{"formula": "RbNaSn2P2", "sg": "P-6m2", "case": "gap: HSE06, wavelength: 589, thickness: 500", "xc": "r²SCAN with independent particles and HSE06's gap", "electronic permittivity by independent particles": 9.23}
{"formula": "Ga1 In1 Mg5", "sg": "Ima2", "xc": "r²SCAN, from the optical spectrum", "plasma energy of the free electrons [eV]": 5.11}
{"formula": "Al1 Ga1 In2 P4", "sg": "Pc", "xc": "r2SCAN meta-GGA", "electronic permittivity by r2SCAN": 8.83}
{"formula": "L12 YAl3", "sg": "Pm-3m", "xc": "BEEF-vdW", "net magnetic moment [μB/atom]": 0.00}
{"formula": "Br1 Nb1 Te4", "sg": "C2/c", "xc": "r²SCAN+D4", "calculated band gap [eV]": 0.44}
{"formula": "K4 Mg1 O4 Zn1", "sg": "I222", "xc": "r2SCAN meta-GGA", "density [g/cm³]": 3.08, "energy above competing phases [meV/atom]": 16, "cohesive energy [eV/atom]": 3.48}
{"formula": "Be1 Cu1 Pd2", "sg": "Fm-3m", "xc": "DFT (PBEsol)", "shear modulus [GPa]": 63, "Young's modulus [GPa]": 171}
{"formula": "Cd1 Lu1 Pd2", "sg": "P4/mmm", "xc": "r2SCAN meta-GGA", "volume [Å³/atom]": 18.3}
{"formula": "Ba1 O2 Sr1", "sg": "R-3m", "xc": "r2SCAN meta-GGA", "density [g/cm³]": 5.57, "energy above competing phases [meV/atom]": 23, "cohesive energy [eV/atom]": 5.22}
{"formula": "Bi1 O6 Rb1 Ti2", "sg": "Amm2", "xc": "r²SCAN, of the electrons alone, at long wavelengths", "refractive index": 2.200, "birefringence": 0.086}
{"formula": "Cl1 Lu1 Te1", "sg": "Pmmn", "xc": "r2SCAN meta-GGA", "mean electron effective mass [m_e]": 0.93}
{"formula": "Ba1 Ga2 In2", "sg": "I4/mmm", "xc": "DFT (PBEsol)", "logarithmic mean energy of the phonons that couple [meV]": 10.3, "product of λ and the phonons' mean square energy [meV²]": 41}
{"formula": "H2 Li1 Pt1", "sg": "P4/mmm", "xc": "r2SCAN meta-GGA", "volume [Å³/atom]": 8.8}
{"formula": "Cl6 Li2 Zr1", "sg": "R-3", "xc": "r²SCAN+D4", "net magnetic moment [μB/atom]": 0.00}
{"formula": "Sn1 Yb2", "sg": "P6_3/mmc", "xc": "PBEsol, at 300 K with vibrations", "volume at 300 K with vibrations by PBEsol [Å³ per atom]": 27.33, "experiment": "volume = 29.41 Å³/atom (diffraction)"}
{"formula": "B2 K1 O6 Ta1", "sg": "R-3", "xc": "r2SCAN meta-GGA", "formation energy [eV/atom]": -2.77}
{"formula": "Au1 Cl4 In1", "sg": "C2/c", "xc": "r2SCAN meta-GGA", "electronic permittivity": 3.46}
{"formula": "TiO2", "sg": "P2/m", "xc": "r2SCAN meta-GGA", "remark": "without LO-TO splitting", "highest zone-center phonon frequency [cm-1]": 820, "experiment": "TiO2 (rutile, P42/mnm): highest zone-centre phonon = 826 cm⁻¹ (Raman)"}
{"formula": "Au1 Rb1 S1", "sg": "Cmcm", "xc": "HSE06 hybrid DFT", "formation energy [eV/atom]": -0.83}
{"formula": "SbOBr", "sg": "P21", "xc": "r²SCAN+D4", "density [g/cm³]": 5.39, "energy above competing phases [meV/atom]": 20}
{"formula": "Co9 Ti2 W1", "sg": "R3m", "xc": "r2SCAN meta-GGA", "density [g/cm³]": 9.77, "energy above competing phases [meV/atom]": 80, "cohesive energy [eV/atom]": 5.05, "states at Fermi level [per eV per atom]": 0.81}
{"formula": "H1 N3 W2", "sg": "P6_3/mmc", "xc": "r²SCAN with spin-orbit coupling", "distance between the Fermi level and the nearest Weyl or Dirac point by r2SCAN [eV]": 0.04, "separation of the Weyl points nearest the Fermi level by r2SCAN [Å⁻¹]": 0.00}
{"formula": "Ga2 Pt1 Yb1", "sg": "Cmcm", "xc": "r2SCAN meta-GGA", "volume [Å³/atom]": 18.3}
{"formula": "Cu1 La1 Sb2", "sg": "P4/nmm", "xc": "isotropic Eliashberg theory in r²SCAN", "superconducting temperature by isotropic Eliashberg theory in r2SCAN [K]": 1.2, "experiment": "superconducting temperature = 1 K (by resistivity, magnetisation and heat capacity, on a single crystal)"}
{"formula": "Os1 Sb1 Se1", "sg": "P2_1/c", "xc": "r2SCAN meta-GGA", "density [g/cm³]": 10.74, "energy above competing phases [meV/atom]": -71, "cohesive energy [eV/atom]": 4.64, "experiment": "density = 10.89 g/cm³ (arsenopyrite type, 298 K, X-ray density)"}
{"formula": "Cs3 Ga1 S3", "sg": "C2/m", "case": "temperature: 300", "xc": "Boltzmann equation in PET-MAD, on a structure that the potential relaxed and DFT didn't", "share of the lattice thermal conductivity that is tunnelling between modes at 300 K by the Boltzmann equation in a learned potential [%]": 18, "share of the heat-carrying phonons' scattering that is by four-phonon collisions at 300 K by the Boltzmann equation in a learned potential [%]": 9, "free path beyond which half of the heat is carried at 300 K by the Boltzmann equation in a learned potential [nm]": 14.3}
{"formula": "Cu2 La1 Li2 Si2", "sg": "R-3m", "xc": "r2SCAN meta-GGA", "net magnetic moment [μB/atom]": 0.00}
{"formula": "tetragonal BaO2", "sg": "I4/mmm", "xc": "r²SCAN+rVV10 with independent particles and HSE06's gap, at 589 nm", "birefringence at 589 nm, if that lies below the direct gap": 0.144, "refractive index at 589 nm, if that lies below the direct gap": 1.85}
{"formula": "ZrO2", "sg": "Pca21", "xc": "r2SCAN meta-GGA", "formation energy [eV/atom]": -3.73, "experiment": "ZrO2 (phase not stated): formation enthalpy = -1100 kJ/mol (298 K)"}
{"formula": "Ge1 Lu1 Sn1", "sg": "Cmcm", "xc": "DFT (PBEsol)", "phonon-limited resistivity at 300 K along the best direction [μΩ cm]": 10.69, "ratio of the highest to the lowest resistivity by direction": 2.52, "phonon-limited resistivity at 77 K by Ziman's formula [μΩ cm]": 2.89, "rise of the phonon-limited resistivity with temperature at 300 K [% per K]": 0.35, "Drude lifetime of the electrons at 300 K [fs]": 10.1, "plasma energy in PBEsol [eV]": 5.60}
{"formula": "Au1 Li2 Pd1", "sg": "P4/mmm", "xc": "r2SCAN meta-GGA", "phonon-limited resistivity at 300 K along the best direction in r2SCAN [μΩ cm]": 3.47, "ratio of the highest to the lowest resistivity by direction in r2SCAN": 1.85, "phonon-limited resistivity at 77 K by Ziman's formula in r2SCAN [μΩ cm]": 0.68, "rise of the phonon-limited resistivity with temperature at 300 K in r2SCAN [% per K]": 0.377, "Drude lifetime of the electrons at 300 K in r2SCAN [fs]": 24.0, "plasma energy in r2SCAN [eV]": 7.05}
{"formula": "K2 O3 Pb2", "sg": "I2_13", "xc": "at 0 K, r²SCAN+rVV10", "largest clamped Pockels coefficient r [pm/V]": 0.50, "clamped n³r in the best direction [pm/V]": 5.3, "largest clamped n³r over the permittivity along the field [pm/V]": 0.55}